Calculated properties

DFT (r2SCAN) run on Y3C2(11-20) surface (space group R-3m, rhombohedral), 9.0 Å slab finished: DOS within ~0.2 eV of E_F = 0.337 states/eV per atom
DFT (r2SCAN) run on BaVNiP2 (space group I-4m2, tetragonal) finished: elastic constant C13 = 51.22 GPa, elastic constant C33 = 108.7 GPa, elastic constant C44 = 38.99 GPa, largest single-site spin moment (m_max) = 1.267 μ_B, ν (Hill average) = 0.259, longitudinal sound speed in the polycrystalline material = 5.112 km s⁻¹
r2SCAN+rVV10 run on PbBPO5 (space group P3121), neutral H interstitial, 24-atom cell finished: computed widest gap in the density of states around E_F = 4.538 eV, computed HOMO-LUMO energy gap ΔE_HL = 0.000 eV
DFT (PBEsol) run on MgZrO3(0001) surface (space group R-3, rhombohedral), 9.4 Å slab finished: electron affinity χ = 1.4 eV
DFT (r2SCAN) run on Co4Pt2Cu (space group R-3m) (remark: doubtful: it includes the strain energy of another functional's geometry) finished: formation enthalpy = 0.1 eV/atom
DFT (r2SCAN) run on TiVO4(110) surface (space group C2221, orthorhombic), 4.6 Å slab finished: surface energy per unit area = 0.6 J/m2
r2SCAN+D3(BJ) run on K2In2IBr5 (space group P1) finished: computed E_g = 1.3 eV
DFT (PBEsol) run on HfZrTi2Pd4Cu4Al4 (space group I-42m, tetragonal) finished: reflectance at 589 nm = 49.65 %, RI at 589 nm = 2.799, extinction coefficient k at 589 nm = 2.794, RI at 193 nm = 1.189, extinction coefficient k at 193 nm = 2.276
MACE-MPA-0 (machine-learned potential) run on Ge3Si3C2 (space group Pmm2), neutral Si vacancy (site 2 of 3), 32-atom cell, from the pure elements (remark: doubtful: it relaxed to a cell whose proportions differ from the given one's by over 8%) finished: energy of formation = -0.1 eV
DFT (r2SCAN) run on Pd2NiSn4(11-20) surface (space group R-3m, rhombohedral), 10.5 Å slab finished: surface energy per unit area = 0.9 J/m2
PET-OMAD-S (machine-learned potential) run on Ba4CaAg (space group P4/mmm, tetragonal) finished: elastic constant C44 = 9.27 GPa, ν (Hill average) = 0.240, longitudinal sound speed in the polycrystalline material = 2.292 km s⁻¹, isotropic aggregate V_S = 1.340 km s⁻¹, Debye temperature Θ_D from the average sound velocity = 123.1 K
SCAN run on Ca3V2O8 (space group C2/m, monoclinic) (remark: doubtful: it includes the strain energy of another functional's geometry) finished: formation enthalpy = -3.1 eV/atom [experiment: Ca3V2O8 (R3c): formation enthalpy = -3780 kJ/mol (298 K, thermochemical tables)]